formula, symmetry, method, shear modulus (Hill average) [GPa], Young's modulus (Hill average) [GPa], Poisson's ratio (Hill average), longitudinal speed of sound in a polycrystal [km/s], transverse speed of sound in a polycrystal [km/s], elastic Debye temperature [K], measured
antimony telluride, No. 11, PBEsol, 11.21, 29.09, 0.297, 2.502, 1.344, 138.6, "Sb2Te3 (R-3m): shear modulus 18 GPa (polycrystal, 300 K, resonant ultrasound), Young's modulus 45 GPa (polycrystal, 300 K, resonant ultrasound), longitudinal speed of sound 2900 m/s, or 2.9 km/s (bulk reference value), transverse speed of sound 1.75 km/s (polycrystal, 300 K, resonant ultrasound); Sb2Te3 (trigonal, R-3m): Debye temperature 160 K (80 K)"